Computed values

formula & space group & case & functional & remark & result & experiment \\
\hline
chalcopyrite cadmium germanium arsenide & I-42d & - & r2SCAN meta-GGA & - & Voigt–Reuss–Hill shear modulus 31.02 GPa; VRH Young's modulus 79.67 GPa; elastic constant C$_{11}$ 92.56 GPa; elastic constant C$_{12}$ 46.24 GPa; elastic constant C$_{13}$ 48.67 GPa; elastic constant C$_{33}$ 81.66 GPa & shear modulus 29.5 GPa, Young's modulus 74 GPa, C11 94.5 GPa (chalcopyrite, single crystal, 290 K, ultrasonic wave velocity), C12 60.5 GPa (single crystal), C13 59.7 GPa (chalcopyrite, single crystal, 290 K, ultrasonic wave velocity), C33 86.6 GPa (single crystal) \\
AgFeS2 & P63/mmc & - & PBEsol+DMFT & - & largest persistent d-electron local moment in the paramagnet 0.952 μ_B; instantaneous d-shell moment (maximum over sites) 1.674 μ_B; mass enhancement m*/m 2.938 & - \\
monoclinic Ta$_{5}$Au & C2/m & - & PET-MAD-S 1.6 (machine-learned potential) & - & lowest zone-center optical phonon frequency (negative if imaginary) 84.85 cm⁻¹ & - \\
trigonal NbReS$_{3}$Se & P3m1 & - & r2SCAN meta-GGA & doubtful: it includes the strain energy of another functional's geometry & formation energy -0.66 eV/atom & - \\
orthorhombic HfZr$_{2}$SiO$_{8}$ & Immm & - & TASK & - & orientationally averaged effective hole mass (harmonic average) 1.926 m0 & - \\
trigonal bismuth telluride & P-3m1 & - & mBEEF & - & electron effective mass 0.13 m0 & Bi2Te3 (tetradymite, R-3m): electron mass 0.58 m_e (density-of-states) \\
orthorhombic ordered Ga$_{0.8}$Al$_{0.2}$As$_{0.6}$Sb$_{0.4}$ & Imm2 & - & DFT (PBEsol) & doubtful: the gap is so narrow that the bands may be inverted & electron effective mass 0.02 m0 & - \\
NiCuIn2Bi4 & P3m1 & - & PET-OMat-S (machine-learned potential) & - & Voigt–Reuss–Hill shear modulus 14.06 GPa; VRH Young's modulus 38.66 GPa; elastic constant C$_{11}$ 69.28 GPa; elastic constant C$_{12}$ 40.08 GPa; elastic constant C$_{13}$ 44.14 GPa; elastic constant C$_{33}$ 69.13 GPa & - \\
MgSnF6 & P-31c & - & DFT (PBEsol) & - & strong-absorption edge at α = 10 × 10⁴ cm⁻¹ 6.013 eV; reflectivity at 589 nm 3.804 %; RI at 589 nm 1.485; Im(ñ) at 589 nm 0.000; RI at 193 nm 1.701; Im(ñ) at 193 nm 0.237 & - \\
trigonal BaYCu$_{2}$Pb$_{2}$ & P-3m1 & - & r2SCAN meta-GGA & - & formation energy -0.48 eV/atom & - \\
rhombohedral HfTi$_{3}$C$_{3}$Si & R3m & +0.5% uniaxial strain along [0001] & r2SCAN meta-GGA & - & average lateral strain -0.095 % & - \\
PuPt2 & Fd-3m & - & MACE-MPA-0 (machine-learned potential) & - & average volume per atom 19.3 Å^3/atom & volume 18.53 Å³/atom (diffraction) \\
rhombohedral Cd$_{2}$CrAl$_{3}$O$_{8}$ & R-3m & +3.38% shear strain between [11-20] and [0001] & PBEsol+SOC & - & magnetic moment 0.21 μB/atom & - \\
trigonal PbCd$_{3}$SSe$_{3}$ & P3m1 & - & M05 & - & theoretical band-gap energy 2.80 eV & - \\
Ti3Ni3PtSb4 & Cm & on the lattice of Ti3Ni3PtBi4 & HSE06 hybrid DFT & - & theoretical band-gap energy 0.69 eV & - \\
hexagonal manganese silicon nitride & P6$_{3}$/mmc & - & rMS-RPBEl & not the ground state & magnetic moment 0.75 μB/atom & - \\
cubic CoPd$_{7}$ & Fm-3m & - & TM & - & magnetic moment 0.56 μB/atom & - \\
monoclinic TlInSe & C2/m & - & r2SCAN meta-GGA & - & average volume per atom 30.5 Å^3/atom & - \\
orthorhombic SrIn & Cmcm & - & PET-OMAD-S (machine-learned potential) & - & average volume per atom 34.2 Å^3/atom & - \\
monoclinic Mg$_{2}$Fe$_{2}$Ge$_{2}$N & C2/m & +0.5% biaxial strain in the (010) plane & PBEsol+DMFT & - & largest persistent d-electron local moment in the paramagnet 0.319 μ_B; instantaneous d-shell moment (maximum over sites) 1.802 μ_B; mass enhancement m*/m 1.400 & - \\
Pb2ZrO2Se2 & I4/mmm & +1% uniaxial strain along [110] & DFT (PBEsol) & - & average volume per atom 20.0 Å^3/atom & - \\
orthorhombic Co$_{2}$Au$_{6}$Ni & Fmmm & - & EAM (force field) & - & bulk modulus K 170 GPa & - \\
tetragonal LiIn$_{5}$S$_{4}$Se$_{4}$ & P-42m & +2% uniaxial strain along [110] & r2SCAN meta-GGA & - & E$_{strained}$ − E$_{unstrained}$ 1.859 meV atom⁻¹; σ$_{uniaxial}$ (tensile > 0) 1.165 GPa & - \\
tetragonal Rb$_{2}$AgF$_{5}$ & P4/mmm & -1% uniaxial strain along [100] & DFT-LDA & - & DOS within ~0.2 eV of E$_{F}$ 0.548 states/eV per atom; E$_{strained}$ − E$_{unstrained}$ 0.117 meV atom⁻¹; σ$_{uniaxial}$ (tensile > 0) -0.476 GPa & - \\
hexagonal ReSeTe & P6$_{3}$mc & - & rev-vdW-DF2 & doubtful: it relaxed to a cell whose proportions differ from the given one's by over 8% & formation energy 0.09 eV/atom & - \\
α-tantalum hemicarbide & P-3m1 & - & r2SCAN meta-GGA & - & average volume per atom 13.8 Å^3/atom & volume 13.77 Å³/atom (293 K, diffraction) \\
orthorhombic In$_{5}$AlN$_{3}$Sb$_{3}$ & Amm2 & - & BEEF-vdW & - & DOS within ~0.4 eV of E$_{F}$ 0.325 states/eV per atom & - \\
infinite-layer YNiO$_{2}$ & P4/mmm & - & mBEEF & doubtful & magnetic moment 0.24 μB/atom & - \\
monoclinic ordered Sc$_{2}$MnFeSi$_{1.5}$Ge$_{0.5}$ & Pm & +3% biaxial strain in the (010) plane & r2SCAN meta-GGA & - & largest Ge–ligand distance in the first coordination shell 2.814 Å; ε$_{zz}$ (z normal to the (010) plane) -3.434 % & - \\
triclinic C$_{11}$H$_{15}$CuCl$_{2}$N$_{2}$O$_{2}$ & P1 & at 4 GPa & rVV10 & doubtful: the cell isn't fully relaxed & lowest zone-center optical phonon frequency (negative if imaginary) 61.05 cm⁻¹ & - \\
Ni2ZnSi2 & C2/m & - & DFT (PBEsol) & - & average volume per atom 13.5 Å^3/atom & - \\
cubic CsInCl$_{3}$ & Pm-3m & - & optB86b-vdW & - & DOS within ~0.2 eV of E$_{F}$ 0.180 states/eV per atom & - \\